First-principles data

At the HSE06 level, zinc-blende gallium nitride in F-43m (+1.6% strain applied along the [001] axis) shows a computed smallest direct gap of 2.716 eV. Experiment gives unstrained GaN (zincblende, F-43m) a band gap of 3.3 eV (0 K).
According to GLLB-SC, ordered Hf0.5Zr0.5O2 in Pmmn (under biaxial strain of +1% in the (001) plane) has a computed smallest direct gap of 7.217 eV.
According to r2SCAN, MgCd5S6 in P3m1 (on the lattice of MgCd5Se6) has a computed smallest direct gap of 1.492 eV.
At the PBEsol level, ordered CsI0.5Br0.5 in P4/mmm shows a computed smallest direct gap of 3.857 eV.
At the LDA level, Cd2HgF6 in P-3m1 (under biaxial strain of +1.5% in the (0001) plane) shows a computed smallest direct gap of 1.715 eV.
At the r2SCAN+D3(BJ) level, K4SrSe2F2 in P4/mmm (+2.4% strain applied along the [001] axis) shows a computed smallest direct gap of 1.732 eV.
According to HSE06@PBE, Mg3Cd4SeTe6 in Cm (+1% biaxial strain in the (001) plane) has a computed smallest direct gap of 2.013 eV.
According to PBE, anatase-type zirconium dioxide (-1.5% strain applied along the [001] axis) has a computed smallest direct gap of 4.130 eV. In the lab, unstrained ZrO2 (monoclinic, P21/c) shows a smallest direct gap of 5.3 eV (electron energy loss spectroscopy).
According to HSEsol, ordered BaZr0.5Ti0.5O3 in P4/mmm has a computed smallest direct gap of 3.441 eV.
According to GW (G0W0 from PBE), titanium orthosilicate (TiSiO4) in I-4 has a computed smallest direct gap of 7.158 eV.
According to LDA, GaVO4 in P-421m has a computed smallest direct gap of 0.870 eV.
According to HSEsol, a sheet of BN (+1.2% uniaxial strain along a shortest lattice vector) has a computed smallest direct gap of 6.030 eV.
According to r2SCAN, K2Na2OI2 in I4/mmm has a computed smallest direct gap of 1.982 eV.
At the LAK level, a two-dimensional structure of ordered Cd0.5Zn0.5F2 (+1.2% uniaxial strain along the shortest lattice vector) shows a computed smallest direct gap of 4.696 eV.
According to GW (G0W0 from PBE), ordered Ba0.5Sr0.5TiO3 in Imm2 has a computed smallest direct gap of 3.585 eV. In the lab, Ba0.5Sr0.5TiO3 (alloy, Pm-3m) shows a smallest direct gap of 3.96 eV (film, optical transmittance).
According to revPBE, ordered CdS0.75Se0.25 in Pmm2 (under biaxial strain of -0.8% in the (001) plane) has a computed smallest direct gap of 0.903 eV.
According to revTPSS, B1 lead telluride has a computed smallest direct gap of 0.822 eV. Experimentally, PbTe (Fm-3m) has a smallest direct gap of 0.32 eV (rocksalt, 300 K).
At the HSE06 level, Cd2HgSTe2 in Imm2 (-1.6% strain applied along the [001] axis) shows a computed smallest direct gap of 0.706 eV.
According to r2SCAN0, B1 aluminum nitride has a computed smallest direct gap of 8.472 eV. As measured, AlN (F-43m) has a smallest direct gap of 5.93 eV (film, spectroscopic ellipsometry).
At the PBE level, Hg2As3I in C2/c shows a computed smallest direct gap of 0.718 eV.
According to LDA, MgCdPI in P3m1 (under biaxial strain of -0.5% in the (0001) plane) has a computed smallest direct gap of 0.330 eV.
At the WC level, InAl2P3 in P3m1 (on the lattice of InAl2As3) shows a computed smallest direct gap of 0.951 eV.
At the PBE0@PBE level, SrBPF10 in P-62m shows a computed smallest direct gap of 10.52 eV.
At the HSE06@PBE level, Ga4N3P in P-6m2 shows a computed smallest direct gap of 0.919 eV.
At the LDA level, hafnium silicate (HfSiO4) in I-4m2 shows a computed smallest direct gap of 3.980 eV.
At the LDA level, YScAl2N4 in P2/m (-1.5% biaxial strain in the (001) plane, other dimensions held) shows a computed smallest direct gap of 0.390 eV.
According to HSE06, BaTiO3 in Pm-3m (on the lattice of SrTiO3) has a computed smallest direct gap of 3.399 eV. As measured, unstrained BaTiO3 (Pm-3m) has a band gap of 3.41 eV (thermal gap from high-temperature equilibrium conductivity (above 600 C), conductivity minimum vs PO2).
According to LDA, LiInCo4Se8 in F-43m (remark: doubtful: the gap is so narrow that the bands may be crossed or inverted) has a computed smallest direct gap of 0.159 eV.
At the GW (G0W0 from PBE) level, GeSiO4 in Cmmm (+3.38% shear strain between [001] and [100]) shows a computed smallest direct gap of 5.553 eV.
According to HSEsol, Hf3TiS5Se3 in P3m1 has a computed smallest direct gap of 0.968 eV.
According to GW (G0W0 from PBE), Sc2InN3 in P-3m1 (-1% strain applied along the [0001] axis) has a computed smallest direct gap of 3.166 eV.
At the HSE03 level, calcium hydride chloride (CaHCl) in P63/mmc shows a computed smallest direct gap of 4.596 eV.